First-principles data

r2SCAN meta-GGA gives Cu2O2Sr in No. 141 a V/N of 14.6 Å³ per atom.
the Boltzmann equation for a metal (on r2SCAN's electron-phonon coupling, with PBEsol's spin-orbit correction) gives NTaZr in No. 129 an electronic mean free path ℓ at T = 300 K from r²SCAN, with any spin–orbit coupling correction included of 6.5 nm, a phonon-limited electrical resistivity at 300 K (r2SCAN, including any spin-orbit correction) of 22.22 μΩ·cm, a ρ(300 K) for 8 nm × 8 nm wire (r2SCAN, SOC-corrected where applicable) of 33.4 μΩ·cm, an electron Drude lifetime τD at T = 300 K from r2SCAN, with spin–orbit correction if any of 8.5 fs, a maximum-to-minimum directional resistivity ratio from r2SCAN with any spin-orbit coupling correction of 1.52 and an electrical resistivity due to phonon scattering at 300 K in the direction of highest conductivity (r²SCAN plus any spin-orbit coupling correction) of 19.67 μΩ·cm.
Ziman's formula (on r2SCAN's electron-phonon coupling, with PBEsol's spin-orbit correction) gives AlIr3Y2 in No. 166 a r2SCAN phonon-limited temperature coefficient of resistivity α at 300 K with any correction for spin-orbit coupling of 0.352 % per K.
r2SCAN meta-GGA predicts that C2Nb2V in No. 166 has a total magnetic moment per atom of 0.00 μ_B/atom.
an optimally tuned hybrid gives neodymium zirconate in No. 227 (remark: 4f levels left out) a computed energy gap of 5.78 eV.
PBE0 predicts that LiBeBO3 in P21/c has a V/N of 8.1 Å³ per atom. In experiments on LiBeBO3 (P-1), the volume is 8.54 Å³/atom (293 K, diffraction).
r2SCAN meta-GGA gives Al2GaN3 in No. 8 an e-ph coupling parameter for 0.1 doped holes per atom using the r²SCAN functional of 0.25, a logarithmic average frequency of the Eliashberg function α²F(ω) from r2SCAN with 0.1 doped holes per atom of 35.6 meV, a r2SCAN superconducting transition temperature from anisotropic theory with 0.1 holes per atom of 0.0 K and a r2SCAN-calculated critical temperature for superconductivity at a hole doping level of 0.1 per atom of 0.0 K.
r2SCAN+rVV10 predicts that RbZnSn3 in Cmcm has a total magnetic moment per atom of 0.00 μ_B/atom.